{"compound": "1T-PtS2", "method": "HSE06, on the structure from r²SCAN+rVV10, of the electrons alone, at long wavelengths", "birefringence at the HSE06 level": 1.139, "HSE06 refractive index": 3.593}
{"compound": "Sr2ZrTi(BO3)4", "space_group": "R-3", "method": "HSE06, on the structure from r²SCAN, of the electrons alone, at long wavelengths", "birefringence at the HSE06 level": 0.167, "HSE06 refractive index": 1.811}
{"compound": "RbDyP2O7", "space_group": "P21/c", "method": "HSE06, on the structure from r²SCAN, of the electrons alone, at long wavelengths", "birefringence at the HSE06 level": 0.016, "HSE06 refractive index": 1.545}
{"compound": "alpha-MoTe2", "lab value": "size of the birefringence = 1.54 (roughly, negative, for light of 1,550 nm, by spectroscopic ellipsometry, on exfoliated multilayer flakes), refractive index = 4.84 (2H, at 1550 nm, in the basal plane, spectroscopic ellipsometry)", "method": "HSE06, on the structure from r²SCAN+rVV10, of the electrons alone, at long wavelengths", "birefringence at the HSE06 level": 1.384, "HSE06 refractive index": 3.858}
{"compound": "SnO", "space_group": "P31c", "lab value": "SnO (P4/nmm): refractive index = 2.78 (at 589 nm)", "method": "HSE06, on the structure from r²SCAN+rVV10, of the electrons alone, at long wavelengths", "birefringence at the HSE06 level": 0.040, "HSE06 refractive index": 2.659}
{"compound": "SiTe2", "space_group": "I-42d", "method": "HSE06, on the structure from r²SCAN+rVV10, of the electrons alone, at long wavelengths", "birefringence at the HSE06 level": 0.025, "HSE06 refractive index": 2.782}
{"compound": "Gd2Po2O7", "space_group": "Fd-3m", "method": "HSE06, on the structure from r²SCAN, of the electrons alone, at long wavelengths", "birefringence at the HSE06 level": 0.000, "HSE06 refractive index": 2.334}
{"compound": "Sn4O3S", "space_group": "R3", "method": "HSE06, on the structure from r²SCAN+rVV10, of the electrons alone, at long wavelengths", "birefringence at the HSE06 level": 0.291, "HSE06 refractive index": 2.800}
{"compound": "alpha-GeSe", "lab value": "refractive index = 4.25 (at 589 nm)", "method": "HSE06, on the structure from r²SCAN+D4, of the electrons alone, at long wavelengths", "birefringence at the HSE06 level": 0.204, "HSE06 refractive index": 3.431}
{"compound": "brookite TiO2", "space_group": "Pbca", "lab value": "size of the birefringence = 0.12 (brookite), refractive index = 2.7 (brookite)", "method": "HSE06, on the structure from r²SCAN, of the electrons alone, at long wavelengths", "birefringence at the HSE06 level": 0.095, "HSE06 refractive index": 2.365}
{"compound": "CaSnTe2", "space_group": "P4/nmm", "method": "HSE06, on the structure from r²SCAN+rVV10, of the electrons alone, at long wavelengths", "birefringence at the HSE06 level": 1.551, "HSE06 refractive index": 4.271}
{"compound": "AlSnF5", "space_group": "P212121", "method": "HSE06, on the structure from r²SCAN, of the electrons alone, at long wavelengths", "birefringence at the HSE06 level": 0.008, "HSE06 refractive index": 1.579}
{"compound": "ordered Rb0.5Na0.5N3", "space_group": "Pnma", "method": "HSE06, on the structure from r²SCAN+rVV10, of the electrons alone, at long wavelengths", "birefringence at the HSE06 level": 0.362, "HSE06 refractive index": 1.476}
{"compound": "PtSe2", "space_group": "R-3m", "method": "HSE06, on the structure from r²SCAN+D4, of the electrons alone, at long wavelengths", "birefringence at the HSE06 level": 1.559, "HSE06 refractive index": 3.319}
{"compound": "LiSbP2O7", "space_group": "C2", "method": "HSE06, on the structure from r²SCAN, of the electrons alone, at long wavelengths", "birefringence at the HSE06 level": 0.045, "HSE06 refractive index": 1.806}
{"compound": "LiBO2", "space_group": "P21/c", "method": "HSE06, on the structure from r²SCAN, of the electrons alone, at long wavelengths", "birefringence at the HSE06 level": 0.129, "HSE06 refractive index": 1.568}
{"compound": "LiAlO2", "space_group": "R-3m", "lab value": "LiAlO2 (phase not stated): refractive index = 1.606 (at 589 nm, along c)", "method": "HSE06, on the structure from r²SCAN, of the electrons alone, at long wavelengths", "birefringence at the HSE06 level": 0.087, "HSE06 refractive index": 1.658}
{"compound": "BeCdZn2P4", "space_group": "P21", "method": "HSE06, on the structure from r²SCAN, of the electrons alone, at long wavelengths", "birefringence at the HSE06 level": 0.360, "HSE06 refractive index": 3.488}
{"compound": "SrCa(O2)2", "space_group": "C2/m", "method": "HSE06, on the structure from r²SCAN, of the electrons alone, at long wavelengths", "birefringence at the HSE06 level": 0.090, "HSE06 refractive index": 1.737}
{"compound": "GdAu3O6", "space_group": "P63/mmc", "method": "HSE06, on the structure from r²SCAN, of the electrons alone, at long wavelengths", "birefringence at the HSE06 level": 0.426, "HSE06 refractive index": 2.198}
{"compound": "TlIn2I3", "space_group": "P-3m1", "method": "HSE06, on the structure from r²SCAN+rVV10, of the electrons alone, at long wavelengths", "birefringence at the HSE06 level": 0.004, "HSE06 refractive index": 2.668}
{"compound": "1T-SnS2", "lab value": "size of the birefringence = 0.69 (CdI2 type, single crystal, at 690 nm), refractive index = 2.16 (along c)", "method": "HSE06, on the structure from r²SCAN+rVV10, of the electrons alone, at long wavelengths", "birefringence at the HSE06 level": 0.491, "HSE06 refractive index": 2.540}
{"compound": "MoTeSe", "space_group": "Pm", "method": "HSE06, on the structure from r²SCAN+rVV10, of the electrons alone, at long wavelengths", "birefringence at the HSE06 level": 1.428, "HSE06 refractive index": 3.682}
{"compound": "delafossite CuNbN2", "method": "HSE06, on the structure from r²SCAN, of the electrons alone, at long wavelengths", "birefringence at the HSE06 level": 0.556, "HSE06 refractive index": 3.453}
{"compound": "ZnSn7O8", "space_group": "R3", "method": "HSE06, on the structure from r²SCAN+rVV10, of the electrons alone, at long wavelengths", "birefringence at the HSE06 level": 0.034, "HSE06 refractive index": 2.413}
{"compound": "NaLi(N3)2", "space_group": "Pnma", "method": "HSE06, on the structure from r²SCAN+rVV10, of the electrons alone, at long wavelengths", "birefringence at the HSE06 level": 0.430, "HSE06 refractive index": 1.546}
{"compound": "Ca3MgGeN4", "space_group": "Pnna", "method": "HSE06, on the structure from r²SCAN, of the electrons alone, at long wavelengths", "birefringence at the HSE06 level": 0.042, "HSE06 refractive index": 2.220}
{"compound": "Li3Ti4PdPt3In3Sn", "space_group": "R3m", "method": "HSE06, on the structure from r²SCAN+rVV10, of the electrons alone, at long wavelengths", "birefringence at the HSE06 level": 0.003, "HSE06 refractive index": 4.408}
{"compound": "ordered Sn0.5Ge0.5S", "space_group": "P21", "method": "HSE06, on the structure from r²SCAN+rVV10, of the electrons alone, at long wavelengths", "birefringence at the HSE06 level": 0.091, "HSE06 refractive index": 2.993}
{"compound": "two-layer pseudowollastonite (CaSiO3)", "lab value": "refractive index = 1.611 (pseudowollastonite, at 589 nm); CaSiO3 (wollastonite, triclinic, P-1): size of the birefringence = 0.014 (at 589 nm, natural mineral)", "method": "HSE06, on the structure from r²SCAN, of the electrons alone, at long wavelengths", "birefringence at the HSE06 level": 0.039, "HSE06 refractive index": 1.621}
{"compound": "TeSeO4", "space_group": "P21", "method": "HSE06, on the structure from r²SCAN+rVV10, of the electrons alone, at long wavelengths", "birefringence at the HSE06 level": 0.215, "HSE06 refractive index": 2.129}
{"compound": "Li2WO4", "space_group": "P2/c", "lab value": "Li2WO4 (R-3): refractive index = 1.658 (powder, at 589 nm, in the basal plane, grain immersion)", "method": "HSE06, on the structure from r²SCAN, of the electrons alone, at long wavelengths", "birefringence at the HSE06 level": 0.290, "HSE06 refractive index": 1.881}